1. PbBr2 (R-3m, #166): vdW-DF-cx volume 35.3 Å³/atom; vs experimental value: PbBr2 (Pnma): volume = 30.32 Å³/atom (diffraction)
2. Be3O(CN2)2 (P-3m1, #164): r²SCAN energy of formation -0.65 eV/atom